B2 KCl (Pm-3m) was studied in DFT (PBEsol), where its volume per atom equals 25.9 Å3/atom. In experiments on KCl (Fm-3m), the volume is 31.08 Å³/atom (298 K, diffraction).

Neutral Al(Ru) in B2 RuAl (Pm-3m) (32-atom host supercell, Al-rich regime) was studied in DFT (r2SCAN), where its formation enthalpy equals -1.40 eV.

Within PBEsol+D3(BJ), a neutral N interstitial in SrAl4 (I4/mmm) (25-atom cell) is found to have a DOS near EF (about ±0.4 eV) of 0.270 states/eV per atom.

Within DFT (PBE), the (100) facet of ordered Sn0.5Si0.5O2 (Pmn21) (7.5 Å thick film) (remark: doubtful: the cell's symmetry or starting geometry may have kept it from a lower structure) is found to have a calculated bandgap of 0.48 eV.

The (110) facet of ordered CsBr0.5I0.5 (P4/mmm) (15.5 Å thick film) was studied in r²SCAN+D3(BJ), where its ionisation energy equals 5.33 eV.

Within MACE-MPA-0 (machine-learned potential), Sb substituting for Si in CuGa2SiN4 (P-6m2) (1 in 4) is found to have a ΔE_sub of 3.36 eV.

Within hybrid DFT (HSE06), the lanthanum yttrium aluminum oxide LaYAl2O6 (R32) is found to have a calculated largest energy gap near the Fermi level of 6.276 eV and a calculated HOMO-LUMO gap of 6.276 eV.

Within DFT (PBEsol), a (101)-oriented film of Th-Al compound Th2Al (thickness ~11 Å, Sc replacing the outermost Th atoms) is found to have a DOS near EF (about ±0.2 eV) of 1.217 states/eV per atom.

The (001) facet of tantalum niobium carbide TaNb2C3 (Immm) (19.0 Å thick film) was studied in PET-OMAD-S (machine-learned potential), where its surface energy γ equals 3.14 J m⁻².

Within DFT (PBE), the (100) facet of ordered HgSe0.4Te0.6 (C2) (10.3 Å thick film) (remark: doubtful: the cells may differ in a second way, such as a distortion that only some of them made, so their differences needn't come from the stated change) is found to have a surface energy γ of 0.19 J m⁻².

Within HSE06@PBE, the (010) facet of ordered Sn0.2Ge0.8S0.2Te0.8 (Cm) (8.4 Å thick film) is found to have a calculated bandgap of 1.24 eV.

Within SevenNet-0 (machine-learned potential), ordered Mg0.25Zn0.75SiO3 (C2) is found to have a Hill-averaged shear modulus GH of 30.05 GPa, a Hill-averaged Young's modulus of 82.25 GPa, a highest zone-center phonon frequency of the computed cell of 1071 cm⁻¹, a mixing enthalpy with respect to Ibam ZnSiO3 and Ibam MgSiO3 of -1.134 meV atom⁻¹, a Poisson's ratio (Hill) of 0.369 and a polycrystalline longitudinal elastic wave velocity vl of 6.916 km s⁻¹.

Within DFT (r2SCAN), SbPbAsO6 (P312) is found to have an enthalpy of formation of -1.52 eV atom⁻¹.

Within PET-OMAD-S (machine-learned potential), the (100) facet of hafnium titanium nitride Hf2TiN3 (C2/m) (19.9 Å thick film) is found to have a surface energy γ of 1.59 J m⁻².

Within DFT (LDA), the Mg-Sc compound Mg3Sc (P63/mmc) is found to have an enthalpy of formation of -0.03 eV atom⁻¹.

The (10-10) surface of TiCoSi (P-62m) (20.6 Å film) was studied in DFT (PBEsol), where its DOS near EF (about ±0.2 eV) equals 0.861 states/eV per atom.

Within DFT (PBEsol), neutral Va(Ge) (site 4 of 5) in ordered Ge2.5Si0.5N4 (Pm) (28 atoms per supercell) is found to have a net μ_spin per cell of 4 μB.

ordered TiSi0.5Ge0.5 (C2/m) was studied in PET-MAD-S 1.6 (machine-learned potential), where its enthalpy of formation equals -0.51 eV atom⁻¹.

The (100) surface of TaV (Cmmm) (8.0 Å film) was studied in DFT (PBE), where its surface energy γ equals 2.37 J m⁻².

Within PET-MAD-S 1.6 (machine-learned potential), GaAlNP (P3m1) is found to have an elastic tensor component C44 of 56.03 GPa, a Poisson's ratio (Hill) of 0.271, a Vickers hardness (empirical model) of 9.635 GPa, a polycrystalline longitudinal elastic wave velocity vl of 7.250 km s⁻¹, a transverse wave speed cT in a polycrystalline solid of 4.066 km s⁻¹ and an elastic Debye temperature θD of 543.4 K.

ordered ZnSn0.5Si0.5O3 (Cm) was studied in DFT (PBE), where its calculated bandgap equals 1.90 eV.

Within mBJ, the scandium aluminum indium nitride Sc4AlInN6 (C2/m) is found to have a hole conductivity effective mass (directional harmonic mean) of 0.638 m_e.

Within DFT (PBEsol), face-centered cubic Ru is found to have an a of 3.769 Å, a ρ of 12.54 g/cm3, a mean NN distance of 2.665 Å and an average nearest-neighbor distance around Ru (CN = 12) of 2.665 Å. In the lab, Ru (hcp, P63/mmc) shows a density of 12.1 g/cm³.

Within DFT (PBEsol), the Ru-Cu-Ag compound RuCuAg (I4mm) is found to have a DOS near EF (about ±0.2 eV) of 0.887 states/eV per atom and a Fermi-surface average of vF of 3.976 10⁵ m/s.

The (0001) facet of Si3As3N (P63/m) (3.8 Å thick film) was studied in DFT (PBEsol), where its surface energy γ equals 0.14 J m⁻².

Within DFT (PBEsol), In(Ge) in ordered Sn0.5GeSi1.5N4 (C2/m) (dopant: In, 12.5%) is found to have an a of 10.03 Å, a lattice constant b of 5.748 Å, a unit cell dimension c of 5.809 Å, an average of the 6 shortest interatomic distances from the doping site of 2.172 Å and a ΔV/V (per-atom volumes) of 1.399 %.

Within MACE-MPA-0 (machine-learned potential), Hf2O2STe (P21) is found to have an elastic Debye temperature θD of 262.7 K.

WMoSeTeS2 (P3m1) was studied in r²SCAN+rVV10, where its mixing enthalpy with respect to P3m1 WMoSeTe3 and P3m1 WMoSeS3 equals 19.10 meV atom⁻¹.

Within DFT (PBEsol), the (010) surface of TiSiO4 (Cmmm) (9.4 Å film) is found to have a surface energy γ of 1.27 J m⁻².

the potassium sodium telluride KNaTe (F-43m) was studied in SevenNet-0+D3(BJ) (machine-learned potential), where its highest zone-center phonon frequency of the computed cell equals 154.2 cm⁻¹.

Within revPBE, the (110) facet of Ni-Cu-Al compound NiCuAl2 (P4/mmm) (8.3 Å thick film) (remark: doubtful: it includes the strain energy of another functional's geometry) is found to have a surface energy γ of 1.14 J m⁻².

Neutral Va(Ni) in platinum nickel silicide PtNiSi (I-4m2) (24 atoms per supercell) was studied in DFT (PBE), where its DOS near EF (about ±0.4 eV) equals 0.444 states/eV per atom.